{"compound": "KAlMo2O8", "space_group": "P-3m1", "system": "+2.4% (0001) biaxial strain", "method": "GGA-PBE", "energy relative to the unstrained cell [meV/atom]": 8.932, "mean in-plane stress, positive in tension [GPa]": 3.701}
{"compound": "MoReSe4", "system": "free-standing 2D crystal, uniaxially strained in-plane by +1.6%, normal to a shortest lattice vector", "method": "GGA-PBEsol", "work function [eV]": 4.44}
{"compound": "Ni2Ge3", "space_group": "P-3m1", "method": "WC", "remark": "doubtful: it includes the strain energy of another functional's geometry", "formation energy [eV/atom]": -0.12}
{"compound": "ordered W0.875Mo0.125", "space_group": "P-4m2", "system": "ε_[110] = -3%, uniaxial", "method": "r2SCAN meta-GGA", "mean transverse strain [%]": 1.042}
{"compound": "Ni3Cu3Al2", "space_group": "Pmm2", "method": "r2SCAN meta-GGA", "density of states within about 0.2 eV of the Fermi level [states/eV per atom]": 0.467}
{"compound": "CaNi4O7", "space_group": "C2/c", "method": "PBE+U", "net magnetic moment [μB/atom]": 0.00}
{"compound": "TiSiO4", "space_group": "F-43m", "system": "at 6 GPa", "method": "GGA-PBEsol", "remark": "doubtful", "hole mass (harmonic mean over directions) [m_e]": 1.601}
{"compound": "vacancy-ordered double perovskite Cs2TeCl6", "system": "+2% (001) biaxial strain", "method": "GGA-PBEsol", "volume [Å³/atom]": 32.3, "measured": "unstrained Cs2TeCl6 (Fm-3m): volume 31.69 Å³/atom (diffraction)"}